PBEsol+D3 run on Rb4ClF3 (space group Pm-3m) finished: average volume per atom = 26.0 Å3/atom
PET-MAD-S 1.6 (machine-learned potential) run on tetragonal NbMo₂ intermetallic (space group I4/mmm, no. 139) finished: average volume per atom = 16.5 Å3/atom
LAK run on cubic LiAg₂Al intermetallic (space group Fm3̄m, no. 225) finished: average volume per atom = 16.6 Å3/atom; vs measured: volume 15.74 Å³/atom (diffraction)
PET-MAD-S 1.6 (machine-learned potential) run on yuanjiangite (AuSn), under biaxial strain of +0.8% in the (112̄0) plane finished: average volume per atom = 23.1 Å3/atom; vs measured: unstrained AuSn (P63/mmc): volume 22.35 Å³/atom (diffraction)